Computed values

We ran HSE06 on monoclinic Cs$_{2}$Mg$_{2}$Te$_{3}$ in C2/m and found that its computed minimum direct band gap is 2.59 eV.
We ran HSE06 on ZnAs2 in P21/c and found that its computed minimum direct band gap is 0.94 eV and its computed band gap with SOC is 0.92 eV. Experiment gives it a band gap of 0.9 eV (298 K) and a band gap of 0.92 eV.
We ran r2SCAN on orthorhombic AgCu$_{2}$PS$_{4}$ in Pmn2$_{1}$ and found that its computed minimum direct band gap is 1.67 eV.
We ran HSE06 on orthorhombic CuHg$_{2}$AlTe$_{4}$ in Pmn2$_{1}$ and found that its computed minimum direct band gap is 1.01 eV.
We ran HSE06 on rhombohedral GaAlO$_{3}$ in R32 and found that its computed minimum direct band gap is 6.24 eV. As measured, GaAlO3 (alloy, R-3c) has a band gap of 6.45 eV (film, XPS energy-loss onset).
We ran r²SCAN+rVV10 on hafnon (hafnium silicate) and found that its computed minimum direct band gap is 6.39 eV.
We ran HSE06 on monoclinic AsSe$_{2}$ in C2 and found that its computed minimum direct band gap is 2.18 eV and its computed band gap with SOC is 1.93 eV.
When monoclinic Cs$_{2}$GeSe$_{3}$ in C2/m is calculated with HSE06, the computed minimum direct band gap is 2.77 eV and the computed band gap with SOC is 2.66 eV.
When CuAu-ordered copper gallium sulfide in P-4m2 is calculated with HSE06, the computed minimum direct band gap is 1.74 eV and the computed band gap with SOC is 1.73 eV. Measurements on CuGaS2 (chalcopyrite, I-42d) find a band gap of 2.4 eV (direct). Measurements on CuGaS2 (phase not stated) find a band gap of 2.4 eV (direct).
We ran HSE06 on monoclinic C$_{4}$O$_{2}$N$_{10}$ in P2$_{1}$/c and found that its computed minimum direct band gap is 3.68 eV.
When Zr2N2Se in P63/mmc is calculated with HSE06, the computed minimum direct band gap is 2.48 eV, the computed band gap with SOC is 1.11 eV, the mass per unit volume is 6.35 g cm⁻³ and the E$_{hull}$ (compound itself excluded from the hull) is -154 meV per atom.
When tetragonal CaCo$_{2}$O$_{4}$ in I4$_{1}$/a is calculated with r²SCAN+U, the computed minimum direct band gap is 1.77 eV.
We ran HSE06 on tetragonal HgCdSe$_{2}$ in I-42d and found that its computed minimum direct band gap is 0.67 eV and its computed band gap with SOC is 0.54 eV.
When orthorhombic Gd$_{2}$ZrO$_{5}$ in Cmcm is calculated with HSE06, the computed minimum direct band gap is 5.59 eV, the mass per unit volume is 6.26 g cm⁻³ and the E$_{hull}$ (compound itself excluded from the hull) is 34 meV per atom.
We ran r2SCAN on defect chalcopyrite HgIn$_{2}$Te$_{4}$ and found that its computed minimum direct band gap is 0.97 eV. Experiment gives HgIn2Te4 (I-4) a band gap of 0.86 eV (defect chalcopyrite (uncertain), 298 K).
When monoclinic Y$_{5}$W$_{2}$O$_{12}$ in C2/m is calculated with r²SCAN+rVV10, the computed minimum direct band gap is 0.70 eV.